Cu2SnSb (R3m), at the lattice parameters of Au2SnSb by vdW-DF-cx (remark: doubtful: a control may not isolate what it is meant to, or may not be quite as described) -> DOS near E_F (about ±0.2 eV) 0.467 states/eV per atom, Fermi velocity averaged over the Fermi surface 6.605 10⁵ m/s
HfTiZnCu (P4mm), on the lattice of HfTiAuCu by optB88-vdW -> DOS near E_F (about ±0.2 eV) 0.431 states/eV per atom, Fermi velocity averaged over the Fermi surface 4.190 10⁵ m/s
Mg2Ge3 (Pnnm) by GGA-PBEsol -> DOS near E_F (about ±0.2 eV) 0.341 states/eV per atom
nickel disilicide (NiSi2) (Fm-3m) by GGA-PBEsol -> DOS near E_F (about ±0.2 eV) 0.298 states/eV per atom, Fermi velocity averaged over the Fermi surface 6.585 10⁵ m/s, polarization-averaged intraband plasma energy 5.520 eV, direction-averaged ρλ 12.91 10⁻¹⁶ Ω m² [measured: plasma energy = 4.6 eV (Drude fit to optical constants)]
WVC2 (R-3m) by rev-vdW-DF2 -> DOS near E_F (about ±0.2 eV) 0.535 states/eV per atom, Fermi velocity averaged over the Fermi surface 5.602 10⁵ m/s
Au2PdZn (P4/mmm) by HSE -> DOS near E_F (about ±0.2 eV) 0.251 states/eV per atom, Voigt–Reuss–Hill shear modulus 25.59 GPa, Young's modulus (Voigt–Reuss–Hill average) 72.44 GPa, C11 151.6 GPa, C12 132.2 GPa, C13 142.2 GPa
Mg7In (Fm-3m) by DFT-LDA -> DOS near E_F (about ±0.2 eV) 0.407 states/eV per atom
ordered Zn0.5Mg0.5S (P4/mmm) by GGA-PBEsol -> DOS near E_F (about ±0.2 eV) 0.169 states/eV per atom, Fermi velocity averaged over the Fermi surface 2.604 10⁵ m/s
WVSiGe3 (Amm2) by r²SCAN -> DOS near E_F (about ±0.2 eV) 0.342 states/eV per atom, polarization-averaged intraband plasma energy 3.801 eV, direction-averaged ρλ 16.95 10⁻¹⁶ Ω m²
Hf2TiS2Se4 (P3m1), (0001) plane strained biaxially by -3% by GGA-PBEsol -> DOS near E_F (about ±0.2 eV) 0.183 states/eV per atom
Zr2PdAg3In2 (P-4m2) by GGA-PBEsol -> DOS near E_F (about ±0.2 eV) 0.270 states/eV per atom, Voigt–Reuss–Hill shear modulus 31.97 GPa, Young's modulus (Voigt–Reuss–Hill average) 88.61 GPa, C11 206.9 GPa, C12 55.94 GPa, C13 124.4 GPa
LuNiSiN (P4/nmm) by BEEF-vdW -> DOS near E_F (about ±0.2 eV) 0.346 states/eV per atom
L12 Ni3Sn (Pm-3m) by DFT-LDA -> DOS near E_F (about ±0.2 eV) 0.663 states/eV per atom, Fermi velocity averaged over the Fermi surface 1.598 10⁵ m/s
NiPt (Pm-3m), at the lattice parameters of NiAl by PBEsol+SOC -> DOS near E_F (about ±0.2 eV) 1.506 states/eV per atom, max. atomic spin moment m_s 0.001 μ_B [measured: unstrained Ni0.5Pt0.5 (alloy, Fm-3m): ordered moment = 0.28 μB (for Ni, magnetic diffuse neutron scattering)]
TiRhPtAu (Pmmm) by GGA-PBEsol (remark: doubtful: the average over energy may be far from the value at the Fermi level itself, and can even change the other way) -> DOS near E_F (about ±0.2 eV) 0.397 states/eV per atom
SnAgSb (P4/nmm) by GGA-PBEsol -> DOS near E_F (about ±0.2 eV) 0.341 states/eV per atom, C11 75.94 GPa, C12 46.11 GPa, C13 46.43 GPa, C33 79.83 GPa, C44 -2.47 GPa
Mo3Ag (Pm-3n) by WC -> DOS near E_F (about ±0.2 eV) 0.738 states/eV per atom
vanadium diarsenide (VAs2) (P6_422) by r²SCAN -> DOS near E_F (about ±0.2 eV) 0.684 states/eV per atom
NbCu5 (Cmmm) by DFT-LDA -> DOS near E_F (about ±0.2 eV) 0.414 states/eV per atom
LaCuAs (P-6m2) by GGA-PBEsol -> DOS near E_F (about ±0.2 eV) 0.871 states/eV per atom, Fermi velocity averaged over the Fermi surface 2.790 10⁵ m/s, Voigt–Reuss–Hill shear modulus 61.75 GPa, Young's modulus (Voigt–Reuss–Hill average) 152.1 GPa, polarization-averaged intraband plasma energy 3.416 eV, intraband plasma energy for polarisation parallel to the basal plane 3.631 eV
ZrCo2P2 (P-3m1) by r²SCAN+rVV10 -> DOS near E_F (about ±0.2 eV) 0.808 states/eV per atom
NbAl5 (Cm) by GGA-PBEsol -> DOS near E_F (about ±0.2 eV) 0.383 states/eV per atom, Voigt–Reuss–Hill shear modulus 55.68 GPa, Young's modulus (Voigt–Reuss–Hill average) 142.3 GPa, polarization-averaged intraband plasma energy 5.395 eV, direction-averaged ρλ 12.74 10⁻¹⁶ Ω m², Poisson's ratio ν_H in the Hill approximation 0.278
LuAuSi (P6_3mc), at the lattice parameters of LaAuSi by AM05 (remark: doubtful) -> DOS near E_F (about ±0.2 eV) 0.438 states/eV per atom
platinum (Pt) (Fm-3m), (110) plane strained biaxially by -0.5% by HSE -> DOS near E_F (about ±0.2 eV) 1.409 states/eV per atom, Fermi velocity averaged over the Fermi surface 5.058 10⁵ m/s, energy difference ΔE with respect to the unstrained lattice 0.186 meV/atom, average in-plane stress (tensile positive) -0.544 GPa